Computed values

At the DFT (PBE) level, rhombohedral SnSi3 (R3m) shows a formation energy of 0.14 eV per atom. According to DFT-LDA, monoclinic GaInN2 (010) (Cm) (5.0 Å thick film) has a calculated band gap E_g of 0.59 eV. Measurements on In0.5Ga0.5N (alloy, wurtzite, P63mc) find a band gap of 1.75 eV (film, 295 K, optical absorption). At the DFT (PBEsol) level, hexagonal BiMn (11-20) (P6_3/mmc) (8.4 Å thick film) shows a work function φ of 4.20 eV. According to r2SCAN meta-GGA, a neutral Si-on-Ge antisite (Si_Ge) (site 2 of 4) in monoclinic SnSi3Ge4 (Cm) (32-site supercell, all Δμ = 0 relative to the elemental phases) (remark: doubtful: it includes the strain energy of another functional's geometry) has an E_f of 0.09 eV.